{"compound": "tetragonal BaC₂", "experiment": "formation enthalpy -18 kcal/mol, or -0.26 eV/atom (298 K)", "method": "BEEF-vdW, with its ensemble's spread", "formation energy from the elements [eV per atom]": -0.1}
{"compound": "CsYTe3O8", "space_group": "R-3", "system": "on the r2SCAN structure", "method": "CAM-B3LYP", "calculated minimum direct band gap [eV]": 7.75}
{"compound": "ScCl₃", "space_group": "#148", "method": "vdW-DF-cx", "calculated minimum direct band gap [eV]": 3.83}
{"compound": "L12 Mn₃Ir", "method": "HSE06", "formation energy from the elements [eV per atom]": -0.3}
{"compound": "Nb3Au", "space_group": "Pm-3n", "experiment": "a = 5.2 Å (A15)", "method": "rev-vdW-DF2", "unit-cell parameter a [Å]": 5.208}
{"compound": "GdB₆", "space_group": "#221", "experiment": "Young's modulus 209 GPa (polycrystal, 96.7% dense), C11 467 GPa (single crystal, 200 K, ultrasonic), C12 51 GPa (single crystal, 200 K, ultrasonic)", "method": "vdW-DF3-opt2", "shear modulus (isotropic average) [GPa]": 98.3, "polycrystalline elastic modulus E [GPa]": 248, "ν_iso": 0.261, "C11 [GPa]": 471, "C12 [GPa]": 23.5, "C13 [GPa]": 23.5}
{"compound": "PtSe₂", "space_group": "#164", "method": "r2SCANh", "calculated minimum direct band gap [eV]": 1.39}
{"compound": "ferroelectric Sn₂P₂S₆", "experiment": "a = 9.378, b = 7.488, c = 6.513 Å (ferroelectric monoclinic Pn, Pn setting, x-ray diffraction, on the paper's own axes)", "method": "optB86b-vdW", "unit-cell parameter a [Å]": 6.563, "length of lattice vector b [Å]": 7.458, "lattice parameter c [Å]": 11.268, "lattice parameter β [degrees]": 124.21}
{"compound": "CsCl-type LuPd", "space_group": "Pm-3m", "method": "r2SCAN+D4", "formation energy from the elements [eV per atom]": -0.9}
{"compound": "zinc-blende GaAs", "space_group": "#216", "experiment": "highest zone-centre phonon 269 cm⁻¹ (far-infrared ellipsometry)", "method": "r2SCAN, harmonic", "remark": "without LO-TO splitting", "highest-frequency Γ mode without LO–TO splitting [cm-1]": 265}
{"compound": "fluorite-type YH₂", "experiment": "a = 5.195 Å (cubic)", "method": "HSE06", "unit-cell parameter a [Å]": 5.190}
{"compound": "SrGeO₃", "space_group": "#221", "method": "HSE06", "remark": "of the electrons alone, at long wavelengths", "refractive index": 2.00, "refractive index anisotropy (Δn)": 0.000}